First-principles data

* C<sub>6</sub>H<sub>6</sub>N<sub>4</sub>O<sub>4</sub> [P-1, triclinic]: r²SCAN+rVV10 formation enthalpy -0.18 eV/atom
* Zr<sub>2</sub>Rh<sub>2</sub>In [P4/mbm, tetragonal]: r²SCAN formation enthalpy -0.79 eV/atom
* C13H17N3O4 [P-1]: r²SCAN+rVV10 formation enthalpy -0.28 eV/atom
* RbMgH2F [P4/mmm]: r²SCAN formation enthalpy -1.38 eV/atom
* FePd2Pt6 [P42/mnm]: r²SCAN formation enthalpy -0.17 eV/atom
* MgVAs<sub>2</sub>O<sub>7</sub> [P2<sub>1</sub>/c, monoclinic]: r²SCAN+U formation enthalpy -1.99 eV/atom
* Hf<sub>2</sub>Zr<sub>4</sub>C<sub>3</sub>S<sub>3</sub> [C2/c, monoclinic]: r²SCAN formation enthalpy -1.53 eV/atom
* LaHoS<sub>3</sub> [P2<sub>1</sub>/m, monoclinic]: r²SCAN formation enthalpy -2.48 eV/atom
* Li<sub>3</sub>AmP<sub>2</sub> [P-3m1, trigonal]: r²SCAN formation enthalpy -0.99 eV/atom
* Na<sub>2</sub>CoS<sub>2</sub> [Ibam, orthorhombic]: r²SCAN formation enthalpy -0.98 eV/atom
* Mn3B7O13Br [F-43c]: r²SCAN+U formation enthalpy -2.52 eV/atom
* NiPd [Pmma, orthorhombic]: r²SCAN formation enthalpy 0.03 eV/atom
* Y<sub>2</sub>MgPd<sub>9</sub> [P4/mmm, tetragonal]: r²SCAN formation enthalpy -0.73 eV/atom
* SrCaGa [Pnma]: r²SCAN formation enthalpy -0.31 eV/atom
* CeUH<sub>2</sub>I<sub>4</sub> [P-6m2, hexagonal]: r²SCAN+rVV10 formation enthalpy -1.23 eV/atom
* Ag<sub>5</sub>Al<sub>2</sub> [C2/m, monoclinic]: r²SCAN formation enthalpy -0.03 eV/atom
* CsGdNb<sub>6</sub>Cl<sub>18</sub> [R3, rhombohedral]: r²SCAN+rVV10 formation enthalpy -1.86 eV/atom
* La<sub>4</sub>PdCu [P4/mcc, tetragonal]: r²SCAN formation enthalpy -0.29 eV/atom
* C6H7ClN4O2 [C2/c]: r²SCAN+rVV10 formation enthalpy -0.11 eV/atom
* Ca<sub>3</sub>Ga<sub>2</sub>Sn<sub>2</sub> [Immm, orthorhombic]: r²SCAN formation enthalpy -0.68 eV/atom
* dialuminum triselenide [Cc, monoclinic]: r²SCAN+rVV10 formation enthalpy -0.99 eV/atom [lab value: formation enthalpy -566.8 kJ/mol (powder, 298 K, tabulated standard enthalpy of formation)]
* Na<sub>5</sub>P<sub>3</sub>O<sub>10</sub>·6H<sub>2</sub>O [P-1, triclinic]: r²SCAN+rVV10 formation enthalpy -1.76 eV/atom [lab value: formation enthalpy -6194.8 kJ/mol for Na5P3O10(H2O)6, or -1.7835 eV/atom (298.15 K)]
* Cs<sub>2</sub>FeCl<sub>4</sub> [I4/mmm, tetragonal]: r²SCAN+U+rVV10 formation enthalpy -1.89 eV/atom
* Hf3Fe2Ag [P4/mmm]: r²SCAN formation enthalpy -0.09 eV/atom